{"compound": "La2AgAuO4", "space_group": "P-1, triclinic", "system": "+2% axial strain along [010] at fixed cross-section", "method": "PBEsol+D3(BJ)", "remark": "doubtful", "hole mass (harmonic mean over directions) [m_e]": 0.877}
{"compound": "Rh5Pt4", "space_group": "I4/mmm", "system": "+0.75% uniaxial strain along [110]", "method": "PBEsol", "density of states within about 0.2 eV of the Fermi level [states/eV per atom]": 1.712, "energy relative to the unstrained cell [meV/atom]": 0.668, "uniaxial stress, positive in tension [GPa]": 2.068}
{"compound": "Sr2CuFeO3Se", "space_group": "P4/nmm, tetragonal", "method": "r²SCAN", "formation energy [eV per atom]": -2.07}
{"compound": "anti-CdI2-type Ti2O", "space_group": "P-3m1", "method": "GFN1-xTB (tight binding)", "volume [Å³ per atom]": 12.5}
{"compound": "LuZr8", "space_group": "P6/mmm, hexagonal", "method": "PBEsol", "volume [Å³ per atom]": 22.6}
{"compound": "CdHgZn2S4", "space_group": "Aem2", "method": "PBEsol", "hole mass (harmonic mean over directions) [m_e]": 0.284, "energy relative to the I-4 order [meV/atom]": 3.874}
{"compound": "Fe7Co", "space_group": "Fm-3m, cubic", "method": "HSE12s", "calculated band gap [eV]": 0.00}
{"compound": "Mg4ZnS5", "space_group": "R3m, rhombohedral", "system": "+1.5% [11-20] uniaxial strain", "method": "r²SCAN", "hole mass (harmonic mean over directions) [m_e]": 0.712, "energy relative to the unstrained cell [meV/atom]": 0.957, "uniaxial stress, positive in tension [GPa]": 0.943}
{"compound": "HfZrV6N8", "space_group": "Fmmm", "method": "SevenNet-0 (machine-learned potential)", "volume [Å³ per atom]": 9.5}
{"compound": "Mg2SnSiN4", "space_group": "I-4, tetragonal", "system": "+1% [001] uniaxial strain", "method": "MACE-MPA-0 (machine-learned potential)", "energy relative to the unstrained cell [meV/atom]": 0.423, "uniaxial stress, positive in tension [GPa]": 1.072}
{"compound": "C7H16F3NO3S", "space_group": "P-1, triclinic", "system": "at 0.5 GPa", "method": "r2SCAN+rVV10", "electron effective mass [electron masses]": 1.09}
{"compound": "Cd4S3Te", "space_group": "C2/c, monoclinic", "method": "PET-OMat-S (machine-learned potential)", "lowest optical phonon at the zone centre (negative if imaginary) [cm⁻¹]": -39.81}
{"compound": "Hf2SiPTe2", "space_group": "P-4m2, tetragonal", "method": "optB88-vdW", "volume [Å³ per atom]": 23.0}
{"compound": "Co2B", "space_group": "I4/mcm, tetragonal", "system": "at 5 GPa", "method": "HSE06", "magnetic moment [μB per atom]": 0.97, "expt.": "Co2B (I4/mcm) at ambient pressure: saturation moment per atom = 0.5222 μB (single crystal, easy-axis spontaneous magnetization from Arrott-Belov plots)"}
{"compound": "chalcopyrite CuGaSe2", "system": "applied [110]–[001] shear of +3.6%", "method": "PET-OMAD-S (machine-learned potential)", "energy relative to the unstrained cell [meV/atom]": 3.426, "shear stress [GPa]": 1.403}
{"compound": "V2Cu5Pd", "space_group": "P-4m2", "method": "PBEsol", "formation energy [eV per atom]": 0.10}
{"compound": "Re5S2Se4Te4", "space_group": "P3m1, trigonal", "method": "r2SCAN+rVV10", "formation energy [eV per atom]": 0.06}
{"compound": "CsMnFeO6", "space_group": "P-31m", "method": "r²SCAN", "remark": "not the ground state", "formation energy [eV per atom]": -1.33}
{"compound": "NaBiS2", "space_group": "R3m, rhombohedral", "system": "R3m chemical order, 40% hetero-pairs", "method": "HSE06", "calculated band gap [eV]": 1.88, "expt.": "NaBiS2 (alloy, Fm-3m): band gap = 1.4 eV (nanostructure, optical absorption)"}
{"compound": "Rb5AuO2Se", "space_group": "P4/mmm", "method": "SCAN+rVV10", "remark": "doubtful", "hole mass (harmonic mean over directions) [m_e]": 2.106}
{"compound": "SrMoTeO6", "space_group": "P312, trigonal", "method": "r²SCAN", "lowest optical phonon at the zone centre (negative if imaginary) [cm⁻¹]": -204.2}
{"compound": "SnGeO2", "space_group": "Pc, monoclinic", "system": "+1% (010) biaxial strain", "method": "HSE06+BSE", "median energy of the optical transitions [eV]": 4.266}
{"compound": "MgMnCuPt", "space_group": "F-43m", "method": "PBEsol+DMFT", "remark": "not the ground state", "largest lasting moment of a d shell in the paramagnet [μB]": 3.707, "largest instantaneous moment of a d shell [μB]": 3.814}
{"compound": "V2CrFe", "space_group": "Fm-3m", "system": "+1.5% shear strain between [110] and [001]", "method": "HSE06", "density of states within about 0.2 eV of the Fermi level [states/eV per atom]": 0.218, "mean Fermi velocity [10⁵ m/s]": 4.303, "energy relative to the unstrained cell [meV/atom]": 0.921, "shear stress [GPa]": 1.712}